Simulation summary

| crystal | symmetry | case | theory | remark | result | experiment |
|---|---|---|---|---|---|---|
| LaLuAl2O6 | Pm | - | r2SCAN | - | directionally averaged hole effective mass (harmonic mean) 1.702 m0 | - |
| Co<sub>3</sub>FeMn<sub>2</sub>Ni<sub>6</sub> | Pmm2 | +1.6% biaxial strain in the (001) plane | r2SCAN | - | magnetic moment 1.66 μ_B/atom | - |
| Mo<sub>3</sub>S<sub>6</sub>Se<sub>2</sub>W | Cm | - | r²SCAN+D3(BJ) | - | formation energy -0.96 eV per atom | - |
| Pt3Fe | C2/m | - | PBE | - | D(E) averaged from about 0.2 eV below to about 0.2 eV above E<sub>F</sub> 1.092 states/eV per atom; average v<sub>F</sub> 3.375 10⁵ m/s; DOS spin polarization near E<sub>F</sub> -28.93 %; maximum local spin moment 3.120 μ_B | Pt3Fe (Cu3Au type, Pm-3m): ordered moment 3.3 μB (for Fe, 0 K, saturation moment) |
| S<sub>3</sub>W | Pm-3m | - | PBEsol | - | formation energy -0.05 eV per atom | - |
| Co<sub>3</sub>Cu<sub>3</sub>FeNb | P-4m2 | -3.6% uniaxial strain along [001] | PBEsol | - | volume per atom 11.4 A^3/atom | - |
| Al4P3As | Amm2 | - | SevenNet-l3i5 (machine-learned potential) | - | bulk elastic modulus 82 GPa | - |
| Cd<sub>6</sub>S<sub>3</sub>SeTe<sub>2</sub> | P3m1 | - | PET-MAD-S 1.6 (machine-learned potential) | - | volume per atom 29.0 A^3/atom | - |
| GeO<sub>6</sub>SiZr | P2 | - | PBE | doubtful | directionally averaged hole effective mass (harmonic mean) 2.622 m0 | - |
| La2Pd2Bi | P4/mbm | - | PBE | - | D(E) averaged from about 0.2 eV below to about 0.2 eV above E<sub>F</sub> 0.671 states/eV per atom | - |
| SSe<sub>2</sub>TeTi<sub>2</sub> | Cm | - | vdW-DF-C09 | - | formation energy -1.23 eV per atom | - |
| ReO3-type O<sub>3</sub>W | - | - | PBE | - | calculated lowest direct bandgap 1.739 eV | O3W (P21/c): smallest direct gap 3.5 eV (direct optical gap, photoelectrochemical) |
| SiGe | Pm | - | PBE | - | Voigt–Reuss–Hill shear modulus 55.15 GPa; VRH-averaged elastic modulus E 132.7 GPa; Poisson's ratio (Voigt–Reuss–Hill average) 0.203; empirically predicted hardness H<sub>V</sub> 8.328 GPa; longitudinal acoustic velocity (polycrystalline average) 6.225 km s⁻¹ | - |
| ordered In<sub>0.25</sub>Al<sub>0.75</sub>As | Amm2 | -1% biaxial strain in the (010) plane | SevenNet-l3i5+D3(BJ) (machine-learned potential) | - | volume per atom 24.0 A^3/atom | - |
| Co<sub>8</sub>MoNb<sub>2</sub>Ti | P3m1 | - | PBEsol | - | formation energy -0.18 eV per atom | - |
| B<sub>2</sub>FeMo | Pmc2<sub>1</sub> | -1% biaxial strain in the (100) plane | PBEsol | - | D(E) averaged from about 0.2 eV below to about 0.2 eV above E<sub>F</sub> 0.614 states/eV per atom; DOS spin polarization near E<sub>F</sub> -38.37 %; maximum local spin moment 1.389 μ_B; ΔE vs. the undeformed cell 3.470 meV atom⁻¹; mean in-plane normal stress in the tension-positive convention -5.957 GPa | - |
| beta-tin Si | I41/amd | - | vdW-DF-cx | - | D(E) averaged from about 0.2 eV below to about 0.2 eV above E<sub>F</sub> 0.359 states/eV per atom; average v<sub>F</sub> 12.52 10⁵ m/s | - |
| VHfCN | I-4m2 | on the lattice of TiHfCN | r2SCAN | - | avg. NN distance r<sub>NN</sub> 2.157 angstrom; V-site bond length averaged over the 6 nearest neighbours 2.230 angstrom | - |
| ScAlO3 | R3c | - | LDA | - | electron effective mass 3.09 m0 | - |
| face-centered cubic Pd | - | -3% biaxial strain in the (001) plane | LAK | - | volume per atom 16.2 A^3/atom | unstrained Pd (Fm-3m): volume 14.75 Å³/atom (diffraction) |
| Na<sub>2</sub>O | Pnma | +3% uniaxial strain along [100], other dimensions held | r2SCAN | doubtful | directionally averaged hole effective mass (harmonic mean) 1.962 m0 | - |
| LuTi<sub>5</sub> | P6/mmm | - | r2SCAN | doubtful: it includes the strain energy of another functional's geometry | formation energy 0.29 eV per atom | - |
| ordered Sn<sub>0.25</sub>Si<sub>0.75</sub> | P-4m2 | - | r2SCAN | - | bulk elastic modulus 78 GPa | - |
| O<sub>3</sub>SiZn | C2/m | +1% uniaxial strain along [010] | PET-MAD-S 1.6+D3(BJ) (machine-learned potential) | - | ΔE vs. the undeformed cell 0.892 meV atom⁻¹; applied uniaxial stress (σ > 0 for tension) 3.048 GPa | - |